Simulation summary

- Sr4Te3Se (space group Pm-3m): HSE06@PBE calculated band gap Eg 2.5 eV
- Mg2TiMnO6 (space group P4/mmm): SevenNet-l3i5 (machine-learned potential) (remark: not the ground state) lowest ω_opt(Γ) (< 0 if imaginary) -279.2 cm^-1
- wurtzite AlSb (space group No. 186): DFT-PBE lattice parameter along the a axis 4.395 angstrom, c lattice constant 7.232 angstrom, crystallographic density Dx 4.084 g/cm3, mean distance to the closest neighbouring atom 2.696 angstrom, shortest Al–neighbor distance in the first coordination shell 2.696 angstrom, longest Al–X distance (X = first-shell neighbor) 2.706 angstrom; vs experiment: AlSb (F-43m): density = 4.26 g/cm³ (300 K)
- FePS₃ (space group No. 12), biaxially strained by +1.2% in the (001) plane: DFT (LDA) (remark: not the ground state; doubtful: it relaxed to a cell whose proportions differ from the given one's by over 8%) V/N 16 Å^3/atom; vs experiment: unstrained FePS3 (C2/m): volume = 19.73 Å³/atom (diffraction)
- MoS₂, atomically thin sheet: PET-MAD-S 1.6 (machine-learned potential) lowest ω_opt(Γ) (< 0 if imaginary) 257.1 cm^-1
- RuPd₂NiGe₂ (space group No. 115), biaxially strained by +1% in the (001) plane: DFT-PBEsol V/N 14 Å^3/atom
- NaMnAsO₄ (space group No. 62), +3.6% shear deformation between [010] and [100]: DFT-PBE (remark: not the ground state) magnetic moment 0.7 Bohr magnetons per atom
- PtNi₃Al₄ (space group No. 123), biaxially strained by -1% in the (100) plane: DFT-PBE density of states within about 0.2 eV of the Fermi energy 0.391 states/eV per atom, total energy per atom referenced to zero strain 1.127 meV per atom, average in-plane stress (σxx + σyy)/2 (tensile > 0) -1.345 GPa